Computed values

When the (102) surface of calcium nickel nitride (CaNiN) (P42/mmc, No. 131) (nonmagnetic calculation) is calculated with DFT (r2SCAN), the surface energy is 1.54 J m⁻².
When SrCu2O2 (I41/amd) is calculated with PBE0, the theoretical electronic band gap is 3.91 eV. In the lab, it shows a band gap of 3.3 eV.
We ran r²SCAN+rVV10 on rutile SnO2 (P42/mnm) and found that its E_f is -1.95 eV/atom. When it is measured, the formation enthalpy is -581 kJ/mol (tetragonal, 293 K).
When Er6Ni2Sn (Immm, No. 71) is calculated with DFT (r2SCAN), the bulk modulus B0 is 64 GPa.